Calculations on K3Mn2Cl7 (I4/mmm) with DFT-PBE yield a largest single-site spin moment (m_max) of 4.339 Bohr magnetons.

Calculations on a neutral Ti-on-Pb antisite in Pb2TiNbO6 (P4/mmm) (30-atom cell) with DFT-PBEsol (remark: doubtful) yield a largest single-site spin moment (m_max) of 0.570 Bohr magnetons.

With DFT-PBEsol, we obtain for N substituting for O (2-fold site) in TiO2 (Pnma) (1 in 16) a largest single-site spin moment (m_max) of 0.696 Bohr magnetons.

With r²SCAN+D3(BJ), we obtain for a two-dimensional structure of tolbachite (CuCl2) (N = 2 layers) a largest single-site spin moment (m_max) of 0.564 Bohr magnetons.

With DFT-PBEsol, we obtain for the (001) surface of NiWO4 (P2/c) (9.8 Å film) a largest single-site spin moment (m_max) of 1.538 Bohr magnetons.

With r²SCAN+D4, we obtain for a neutral In vacancy (next to 1 As and 3 Sb) in In3Ga2As3Sb2 (Cm) (30-atom cell) a largest single-site spin moment (m_max) of 0.122 Bohr magnetons.

As measured, Al2MnO4 (spinel, Fd-3m) has an ordered moment of 3.7 μB (for Mn, neutron diffraction). Calculations on Al2MnO4 (#141) with DFT-PBEsol yield a largest single-site spin moment (m_max) of 4.752 Bohr magnetons.

With PBEsol+U, we obtain for a (001) thin film of CaGe (thickness ≈ 8 Å, Gd substituted for the outermost Ca) a largest single-site spin moment (m_max) of 6.977 Bohr magnetons.

With DFT (LDA), we obtain for MnIr (#123) (remark: doubtful) a largest single-site spin moment (m_max) of 0.801 Bohr magnetons.

Calculations on Al2FeO4 (#141) with DFT-PBEsol yield a largest single-site spin moment (m_max) of 3.450 Bohr magnetons.

When NiTiO3 (R-3) is measured, the ordered moment is 2.25 μB (powder, for Ni, neutron diffraction). Calculations on ilmenite NiTiO3 (R-3) with PBEsol+U yield a largest single-site spin moment (m_max) of 1.700 Bohr magnetons.

With DFT (LDA), we obtain for the (11-20) surface of MgNiO2 (R-3m) (9.0 Å film) a largest single-site spin moment (m_max) of 1.498 Bohr magnetons.